DFT results

PdCuNa<sub>4</sub>F<sub>8</sub> (P-1) ((100)-plane biaxial strain: +1.6%, cell clamped out of plane) was studied in HSE, where its net moment equals 0.1 μB per atom. CrNiO<sub>4</sub> (Cmcm) (+0.8% biaxial strain parallel to (001)) was studied in LDA, where its net moment equals 0.3 μB per atom. Within r²SCAN, Cr<sub>4</sub>SrO<sub>9</sub> (Pmmn) is found to have a net moment of 0.0 μB per atom. L12 FeNi3 (Pm-3m) was studied in GGA-PBEsol, where its net moment equals 1.2 μB per atom. In the lab, it shows a saturation moment per atom of 1.2 μB (Cu3Au type, ordered, approximate). Within GGA-PBE, B20 MnSi (P213) is found to have a net moment of 0.4 μB per atom. When it is measured, the saturation moment per atom is 0.2 μB (magnetization measurement). Within LDA, NiCo<sub>2</sub>Fe (Cmmm) is found to have a net moment of 1.7 μB per atom. NiNa<sub>2</sub>Cl<sub>4</sub> (I4<sub>1</sub>/amd) (+4.5% biaxial strain parallel to (001)) was studied in GGA-PBEsol, where its net moment equals 0.3 μB per atom. FeRb<sub>4</sub>SbCl<sub>12</sub> (P4/mmm) (-2% biaxial strain parallel to (001)) was studied in LDA, where its net moment equals 0.3 μB per atom. Co3Ag3Sb2 (P4mm) was studied in GGA-PBEsol, where its net moment equals 0.5 μB per atom. Within PBE+U, VSr<sub>3</sub>NaO<sub>6</sub> (R-3c) is found to have a net moment of 0.0 μB per atom. Within LDA, Ni<sub>3</sub>Mn (Pm-3m) ((110)-plane biaxial strain: +1.6%, cell clamped out of plane) is found to have a net moment of 1.0 μB per atom. As measured, unstrained Ni3Mn (Cu3Au type, Pm-3m) has a saturation moment per atom of 1.1 μB (0 K, ordered state). Mn2CoNiGe2 (P-6m2) was studied in GGA-PBEsol, where its net moment equals 0.9 μB per atom. Within GGA-PBE, CrF<sub>2</sub> (P4<sub>2</sub>/mnm) (remark: not the ground state) is found to have a net moment of 0.0 μB per atom. Within r²SCAN, TiKSe<sub>2</sub> (R3m) (-4.5% biaxial strain parallel to (0001)) is found to have a net moment of 0.2 μB per atom. FeCu (P-6m2) was studied in SCAN, where its net moment equals 1.4 μB per atom. Experiment gives FeCu (alloy, Fm-3m) a saturation moment per atom of 1.162 μB (0 K, saturation magnetization). Heusler Co<sub>2</sub>MnSb was studied in LAK, where its net moment equals 1.5 μB per atom. Within GGA-PBEsol, FeTiLa<sub>2</sub>O<sub>6</sub> (P4/mmm) is found to have a net moment of 0.1 μB per atom. MnSe (R-3m) ((0001)-plane biaxial strain: +2%, cell clamped out of plane) was studied in vdW-DF, where its net moment equals 0.0 μB per atom. Within r²SCAN, CrSi (P63/mmc) (spins alternating (11-20) planes) is found to have a net moment of 0.0 μB per atom. Co2PtAl4 (Cm) (on the lattice of Co2NiAl4) was studied in r²SCAN, where its net moment equals 0.2 μB per atom. hexagonal close-packed Ni was studied in r²SCAN, where its net moment equals 0.7 μB per atom. When Ni (fcc, Fm-3m) is measured, the saturation moment per atom is 0.604 μB. A 2D sheet of VTa<sub>3</sub>Se<sub>8</sub> was studied in GGA-PBE (remark: doubtful), where its net moment equals 0.0 μB per atom. Within r²SCAN, Na2NiVO4 (Imma) is found to have a net moment of 0.4 μB per atom. Ni<sub>3</sub>PO<sub>4</sub>F<sub>3</sub> (R3) was studied in PBE+U, where its net moment equals 0.0 μB per atom.